| Crystal | Space group | Case | Method | Computed E_gap [eV] | experimental value |
|---|---|---|---|---|---|
| C6N12O16 | P2_1/c | at a pressure of 2 GPa | LDA | 2.59 | - |
| half-Heusler HfIrSb | - | - | HSE | 1.69 | - |
| orthorhombic antiperovskite OSiSr3 | - | under +1.5% shear between [100] and [010] | HSE | 0.84 | OSiSr3 (Pnma): optical gap = 0.84 eV (from a Tauc plot for a direct gap, at room temperature, by diffuse reflectance, on a pressed powder) |
| Pt8Rh | I4/mmm | uniaxial strain ε = +1.5% along [001] | r2SCAN+SOC | 0.00 | - |
| CTe2 | Pbcn | at 1 GPa | evGW0@r2SCAN | 1.40 | - |
| Ag2SSnTe3Zn | Cm | - | v2-sregTM | 0.00 | - |
| SrSiNbVO8 | P3 | - | HSE | 4.54 | - |
| Pd8Ru | I4/mmm | - | PBEsol+SOC | 0.00 | - |
| BaPPt2 | I4_1/amd | +4.5% (110) biaxial strain | LDA | 0.00 | - |
| Ca2NSbZn | P2_1/m | - | N12-SX | 0.67 | - |
| ordered Tl2Se2.5Te0.5 | I4/m | at a pressure of 0.5 GPa | HSE | 0.00 | - |
| MgZnZr | P4/nmm | in the MgZrAg lattice | HSE | 0.00 | - |
| Cu2Ga3Zn3 | R32 | - | GGA-PBEsol | 0.00 | - |
| ZnTa4In5 | P4/mmm | on the lattice of ZnZr4In5 | vdW-DF3-opt2 | 0.00 | - |
| NbPd2 | Immm | at a pressure of 3 GPa | HSE | 0.00 | - |
| CCo2RhZn | P4/mmm | - | mBEEF | 0.00 | - |
| Zn6S2Te3Se | P1 | at 4 GPa | PBEsol+D3(BJ) | 1.27 | - |
| AgC2Li | P-6m2 | - | TPSS | 1.52 | - |
| CoFeMnNi5 | Amm2 | - | HSEsol | 0.00 | - |
| ordered Cd0.75Hg0.25Te | R3m | - | r²SCAN | 0.52 | Cd0.75Hg0.25Te (alloy, F-43m): optical gap = 1.15 eV (film, electrodeposited as x = 0.72, annealed at 300 C with Hg loss, optical absorption) |
| AgCaPdSn2 | C2 | - | r²SCAN | 0.00 | - |
| Au7V5 | C2/m | - | PBEsol+DMFT | 0.00 | - |
| IrMnNiTa | Pmmm | - | HSE | 0.00 | - |
| Sc2C3N6 | R-3c | at 2.5 GPa | r²SCAN | 3.65 | - |
| Ta7Pd | Pm-3 | - | M06-SX | 0.00 | - |
| ordered In0.75Ga0.25As0.25Sb0.75 | Pm | - | r2SCAN+D3(BJ) | 0.00 | - |
| Ga4GePb4S12 | P-42_1c | - | evGW0@PBEsol | 3.05 | band gap = 2.35 eV (tetragonal, approximate) |
| CuIO6Sr | P-31c | -1% (0001) biaxial strain | GGA-PBEsol | 0.00 | - |
| CdCu2GeS3Se | Cm | - | HSEsol | 1.49 | - |
| C4H20Cl6Ir2O6 | P-1 | +3% uniaxial strain along [100], other dimensions held | rVV10 | 1.90 | - |
| F6NiSn2 | P-3 | ferromagnetic (10-11) sheets with alternating magnetization | rVV10 | 1.71 | - |
| Ge6Ru6Ti | P6/mmm | in the TiCo6Ge6 lattice | HISS | 0.00 | - |